1. ScAlTe₃ [Cmc2₁]: evGW0@r²SCAN computed smallest direct gap 2.026 eV
2. InGa₃P₂Sb₂ [Cmm2], +3% uniaxial deformation along [100]: N12 (remark: doubtful: the gap is so narrow that the bands may be crossed or inverted) computed smallest direct gap 0.114 eV
3. CaS₂C₂O₆F₆ [R3̄], +2.4% (0001) biaxial strain: HSE06+D3(BJ) computed smallest direct gap 8.604 eV
4. SnS₂ [R3̄m], +2.4% uniaxial deformation along [11̄00]: B1WC computed smallest direct gap 2.311 eV [measured: unstrained SnS2 (CdI2 type, P-3m1): smallest direct gap 2.88 eV (single crystal, forbidden direct transitions, optical absorption)]
5. Ga₂TeSe₄ [I4/m], -1% uniaxial deformation along [001]: DFT (r2SCAN) computed smallest direct gap 2.139 eV
6. nantokite (CuCl): r²SCAN+rVV10 computed smallest direct gap 0.927 eV [measured: band gap 3.4 eV (zincblende)]
7. K4NaLiB2P4 [Cm]: DFT-LDA computed smallest direct gap 1.869 eV
8. 2H-MoTe₂, -0.75% (112̄0) biaxial strain: DFT-LDA computed smallest direct gap 1.073 eV [measured: MoTe2 (P63/mmc): smallest direct gap 1.06 eV (roughly, as the A exciton's energy, at an unstated temperature, by spectroscopic ellipsometry, on exfoliated multilayer flakes)]
9. moganite (SiO₂), +1.6% (010) biaxial strain: LAK computed smallest direct gap 6.490 eV [measured: unstrained SiO2 (P42/mnm): optical gap 8.75 eV (single crystal, 290 K, optical absorption threshold)]
10. ZnTl3AsSe4 [P1], on the lattice of ZnIn3AsSe4: TASK computed smallest direct gap 0.812 eV
11. CaZrPb₂O₆ [P4mm]: hybrid DFT (HSE06) computed smallest direct gap 2.921 eV
12. Li₂SnF₆ [P321], +1% (101̄0) biaxial strain: hybrid DFT (HSE06) computed smallest direct gap 7.988 eV, energy relative to the unstrained cell 0.437 meV/atom, mean in-plane stress, positive in tension 0.581 GPa
13. KBaAs [F-43m]: hybrid DFT (HSE06) computed smallest direct gap 1.963 eV, shear modulus (Hill average) 12.07 GPa, Young's modulus (Hill average) 30.96 GPa, elastic constant C11 45.90 GPa, elastic constant C12 12.69 GPa, elastic constant C44 9.72 GPa
14. Ba₆SiGeO₂ [I4̄2m], +1.5% uniaxial deformation along [110]: hybrid DFT (HSE06) computed smallest direct gap 0.334 eV
15. Cs₃KRb₂O₆ [Imm2], ε_biax = +2.4% in the (001) plane, all other strains zero: hybrid DFT (HSE06) computed smallest direct gap 3.057 eV, hole mass (harmonic mean over directions) 2.485 m_e, energy relative to the unstrained cell 4.248 meV/atom, mean in-plane stress, positive in tension 1.250 GPa
16. Cu₂HgSnTe₄ [I4̄2m], +1.5% (100) biaxial strain: hybrid DFT (HSE06) computed smallest direct gap 0.261 eV
17. Ba₂AlGeP [P2₁/m]: PBE0 computed smallest direct gap 1.577 eV
18. ZrTi3O8 [Pm], +2.4% uniaxial strain along [010], other dimensions held: hybrid DFT (HSE06) computed smallest direct gap 4.135 eV
19. BaPd₂S₄ [P2₁/m], -0.8% (001) biaxial strain: evGW0@PBEsol computed smallest direct gap 1.704 eV
20. Sb3Cl14Br [I4/m], on the lattice of P3Cl14Br: r²SCAN0 computed smallest direct gap 2.422 eV
21. Mg₃Hg₄Se₂Te₅ [R3m], +0.8% uniaxial deformation along [0001]: hybrid DFT (HSE06) computed smallest direct gap 0.547 eV, energy relative to the unstrained cell 0.349 meV/atom, uniaxial stress, positive in tension 0.440 GPa
22. TiSn2SSe5 [P3m1]: DFT-LDA computed smallest direct gap 0.354 eV
23. CH₄N₂Se [P4̄2₁m]: vdW-DF3-opt2 computed smallest direct gap 3.470 eV
24. ScGe2SbTe5 [P3m1], -2% biaxial strain in the (0001) plane: GLLB-SC computed smallest direct gap 0.758 eV
25. Pb₃CdSeTe₃ [Cm]: hybrid DFT (HSE06) computed smallest direct gap 1.252 eV
26. MgMoN₂ [P6₃/mmc], +1.5% (0001) biaxial strain: DFT (PBEsol) computed smallest direct gap 1.547 eV
27. InGaO₃ II, +3.38% [112̄0]/[0001] shear strain: DFT (r2SCAN) computed smallest direct gap 2.379 eV [measured: unstrained InGaO3 (β-Ga2O3 type, C2/m): band gap 3.3 eV (approximate)]
28. COTe [R3m]: PBEsol+D3 computed smallest direct gap 2.799 eV
29. TlTaF₈ [Amm2]: SCAN computed smallest direct gap 2.615 eV
30. CsS₃ [P1̄]: hybrid DFT (HSE06) computed smallest direct gap 2.736 eV
31. SiGe7 [P-4m2], at 6 GPa: rSCAN computed smallest direct gap 0.731 eV
32. In6AsN5 [P31m]: hybrid DFT (HSE06) computed smallest direct gap 0.434 eV, hole mass (harmonic mean over directions) 0.149 m_e